ZrV2Ga4 (I4/mmm): calculated and measured properties

### Lattice constant a
| source | value | notes |
|---|---|---|
| DFT (r2SCAN) | 6.434 Å | calculated |
| expt. | 6.462 Å | - |

### Lattice constant c
| source | value | notes |
|---|---|---|
| DFT (r2SCAN) | 5.156 Å | calculated |
| expt. | 5.207 Å | - |